DFT results

PBEsol predicts that a sheet of PtS2 has an electron affinity (EA) of 4.6 eV.

PBEsol gives hexagonal diamond Si a theoretical lowest direct band-gap energy E_dir of 0.966 eV. When Si (Fd-3m) is measured, the smallest direct gap is 3.4 eV (298 K, at Γ).

PET-MAD-S 1.6 (machine-learned potential) gives Al2TiO5 [Cmc2_1, No. 36] (+2% axial strain in the [010] direction) a volume of 10 Å^3/atom.

PBE predicts that Fe3Co [R-3m, No. 166] (+0.5% axial strain in the [11-20] direction) has a Fermi-surface average of v_F of 2.522 10⁵ m/s, a largest local spin magnetic moment μ_spin of 1.721 μB and an applied uniaxial stress (σ > 0 for tension) of 1.227 GPa.

MACE-MPA-0 (machine-learned potential) predicts that Zr2FePt3 [R-3m, No. 166] has an elastic stiffness constant C44 of 66.54 GPa, a Poisson's ratio from the Hill-averaged bulk and shear moduli of 0.310, a longitudinal wave velocity of the polycrystalline aggregate of 4.839 km/s, a polycrystalline shear wave velocity of 2.537 km/s and a Debye characteristic temperature from elastic data of 328.1 K.

SCAN predicts that InGaZnO4 [R3m, No. 160] ((0001)-plane biaxial strain: +2.4%) has a theoretical E_g of 1.6 eV. In experiments on unstrained InGaZnO4 (R-3m), the band gap is 3.27 eV (powder, optical gap).

revPBE gives Co3Fe [Pm-3m, No. 221] a theoretical E_g of 0.0 eV.

PBEsol gives Pb4SnSe5 [I4/mmm, No. 139] ((001)-plane biaxial strain: +0.8%) a strain perpendicular to the (001) plane of -0.129 %.

SevenNet-l3i5 (machine-learned potential) gives Pd6GeSi5 [P4mm] a volume of 15 Å^3/atom.

PBEsol gives ordered Al0.5Ga0.5N [P3m1, No. 156] an elastic stiffness constant C33 of 376.4 GPa, an elastic stiffness constant C44 of 98.09 GPa, a Poisson's ratio from the Hill-averaged bulk and shear moduli of 0.259, a calculated Vickers hardness (empirical relation) of 16.96 GPa, a longitudinal wave velocity of the polycrystalline aggregate of 8.532 km/s and a polycrystalline shear wave velocity of 4.868 km/s.

MACE-MPA-0 (machine-learned potential) gives Cd2ReC2 [Imm2] a volume of 19 Å^3/atom.

CHGNet 0.3.0 (machine-learned potential) gives CuAu-type In0.5Ga0.5As ((001)-plane biaxial strain: -0.8%) an elastic strain energy of 0.197 meV/atom and a mean biaxial stress (tension positive) of -0.167 GPa.

HSE06 gives chalcopyrite CuGaS2 a theoretical E_g of 2.2 eV. Experimentally, it has a band gap of 2.38 eV (chalcopyrite, 298 K).

PBEsol gives InGa5N6 [Cm, No. 8] ((001)-plane biaxial strain: -1%) a lattice parameter a of 11.86 Å, a unit-cell parameter b of 3.201 Å, a c of 7.764 Å, a crystal density of 6.388 g cm⁻³, a mean distance to the closest neighbouring atom of 1.949 Å and a shortest N–neighbor distance in the first coordination shell of 1.911 Å.

r2SCAN predicts that Nb2Ru4CuAl3 [Amm2, No. 38] ((010)-plane biaxial strain: +1.6%) (remark: doubtful) has a shortest Ru–neighbor distance in the first coordination shell of 2.604 Å.

PBE gives HfSnO4 [Pnc2] (remark: doubtful: it includes the strain energy of another functional's geometry) a heat of formation of -2.5 eV/atom.

PBE predicts that Cu2PbO2 [C2/c] (+2.25% shear strain between [100] and [010]) has an elastic strain energy of 0.363 meV/atom and a shear stress σ_s of 0.336 GPa.

PBEsol gives In3Al2GaN3As3 [Cm, No. 8] a volume of 19 Å^3/atom.

PBE gives hexagonal close-packed Pd ((10-10)-plane biaxial strain: -1%) a volume of 15 Å^3/atom. In the lab, unstrained Pd (Fm-3m) shows a volume of 14.75 Å³/atom (diffraction).

PBEsol predicts that ordered Na0.6K0.4F [R-3m, No. 166] has a heat of formation of -2.7 eV/atom.

r2SCAN predicts that a sheet of WMoTe4 has an electronic DOS in a window of about ±0.2 eV centered on the Fermi energy of 0.122 states/eV per atom.

WC gives Pb2HfTiO6 [I4mm] (remark: doubtful) an average electron effective mass of 0.90 m_e.

LAK gives Pb2TiTaO6 [P4/mmm, No. 123] (12 GPa) an electronic DOS in a window of about ±0.2 eV centered on the Fermi energy of 0.266 states/eV per atom.

PBE gives ordered ZrGa1.5Al1.5 [P-4m2, No. 115] a crystal density of 5.644 g cm⁻³, a mean distance to the closest neighbouring atom of 2.898 Å, a lattice parameter a of 4.102 Å, a c of 8.261 Å and a Ga-site bond length averaged over the 12 nearest neighbours of 2.910 Å.